DFT results

We ran HSE06 on Cd₂Ni₃Pt₃ in Pmmm and found that its theoretical bandgap energy is 0.0 eV. When C₇H₄Cl₂O in P2₁ (-3% (001) biaxial strain) is calculated with r2SCAN+D3(BJ), the cell volume per atom is 12 Å³ per atom. When unstrained C7H4Cl2O (P21) is measured, the volume is 12.56 Å³/atom (120 K, diffraction).